Formula	Symmetry	lab value	Theory	Result
Ca2Mn3O8	C2/m	bulk modulus = 136.8 GPa (monoclinic layered, 290 K, high-pressure neutron powder diffraction)	r2SCAN+U+rVV10	bulk modulus 148 GPa
N<sub>3</sub>ScZr<sub>2</sub>	Immm, No. 71	-	r2SCAN	surface energy of the lowest termination of the easiest face 1.57 J/m²; work function of the lowest termination of the easiest face 2.01 eV